Simulation summary

formula, symmetry, case, lab value, theory, volume per atom [Å3/atom]
HfFeAl, #63, -, -, DFT (r2SCAN), 15.7
CaMg3O4, Pm-3m, -, -, r²SCAN+rVV10, 10.6
CaGeF₆, #225, -, -, r²SCAN+rVV10, 16.3
KTiTaO₅, #62, -, -, HSEsol, 13.8
LiSr₂NH₂, #62, -, -, DFT (r2SCAN), 16.8
sodium orthoniobate, #12, -, "volume = 12.16 Å³/atom (20 K, diffraction)", r²SCAN+rVV10, 11.9
Zr₂Ta₃Ga₂Ge₂, #14, -, -, DFT (r2SCAN), 17.5
Zr₂Zn, #139, -, -, DFT (r2SCAN), 20.4
BaV₂N₄, #162, -, -, DFT (r2SCAN), 15.7
chromium diselenide, #164, -, -, DFT (r2SCAN), 20.9
BaCaLaBiO6, P42/nnm, -, -, r²SCANh, 15.3
Bi₇AlGe₈Te₂₀, #156, NM calculation, -, r²SCAN+D4, 31.1
Mg₃Ag₂Hg, #123, -, -, r²SCAN+rVV10, 18.5
ZnTiTa₂O₈, #3, -, -, DFT (r2SCAN), 11.0
FeAs₂O₆, #162, -, -, hybrid DFT (HSE06), 10.1
V2WO6, P42/mnm, -, volume = 10.55 Å³/atom (diffraction), DFT (r2SCAN), 10.5
ThNbC₂, #166, -, -, DFT (r2SCAN), 14.6
G-phase Hf₆Co₁₆Si₇, -, -, -, DFT (r2SCAN), 12.4
Mg2TeS, I-42d, -, -, r²SCAN+rVV10, 27.4
Ag₂CdSnTe₃S, #1, -, -, r²SCAN+rVV10, 30.8
Y₅S₆, #12, -, -, DFT (r2SCAN), 22.9
orthorhombic Y₂TiO₅, -, -, -, DFT (r2SCAN), 13.4
BaCa23Ti4O32, Cmmm, -, -, r²SCANh, 14.1
Na₂₄Er₇BiBr₄₈, #2, -, -, r²SCAN+rVV10, 28.4
Pt11HfS24, R-3, -, -, rev-vdW-DF2, 19.0
LaTe3, Cmcm, -, -, rev-vdW-DF2, 32.1
scandium dioxide, #12, -, -, DFT (r2SCAN), 10.5
HfTi₄N₆, #12, -, -, DFT (r2SCAN), 10.6
dimolybdenum nitride, #141, -, volume = 11.76 Å³/atom (diffraction), DFT (PBEsol), 11.8
Sc₈VN₆, #148, -, -, r²SCAN+rVV10, 13.7
Cd4TeS3, Pmm2, -, -, HSE06+D3, 26.5
Pb4Zr3TiO12, P1, -, -, hybrid DFT (HSE06), 14.1